Computed values

Ga₃PAs₂ (space group I-4m2), (001) biaxial strain, ε = -1.2% | HSE06 hybrid DFT | calculated minimum direct energy gap 1.886 eV
AgAlS2 (space group R-3m) | PBE0 | calculated minimum direct energy gap 3.860 eV; vs experiment: AgAlS2 (chalcopyrite, I-42d): band gap = 3.13 eV
lithium hafnium chloride (space group R-3), -1% [11-20] uniaxial strain | r²SCAN+rVV10 | calculated minimum direct energy gap 4.650 eV
In₃Al₃As₂Sb₄ (space group P3m1) | r²SCANh+SOC | calculated minimum direct energy gap 0.178 eV
BaSnO₂ (space group Pmmn), in the SrSnO₂ lattice | DD-r²SCANH | calculated minimum direct energy gap 2.491 eV
In2BiSbS6 (space group Pmn21), +0.75% biaxial strain in the (100) plane | evGW@r²SCAN | calculated minimum direct energy gap 2.750 eV
diindium tritelluride (space group I4₁md) | DFT-LDA | calculated minimum direct energy gap 1.094 eV; vs experiment: In2Te3 (F-43m): smallest direct gap = 1.14 eV (298 K)
ordered Hf₀.₂Ti₀.₈S₂ (space group C2/m), (001) biaxial strain, ε = +0.8% | PBEsol0 | calculated minimum direct energy gap 1.557 eV
ordered In₀.₇₅Ga₀.₂₅As (space group Pmm2) | HISS | calculated minimum direct energy gap 0.936 eV; vs experiment: In0.75Ga0.25As (alloy, F-43m): band gap = 0.57 eV (12 K, band-to-band photoluminescence peak)
Hf₂SnS₄Se₂ (space group P-3m1) | HSE06+D3 | calculated minimum direct energy gap 1.757 eV
NaLaSe₂ (space group P-3m1) | DFT (PBEsol) | calculated minimum direct energy gap 2.342 eV
Pb₃SSe₂ (space group P-3m1) | HSE06 hybrid DFT | calculated minimum direct energy gap 0.830 eV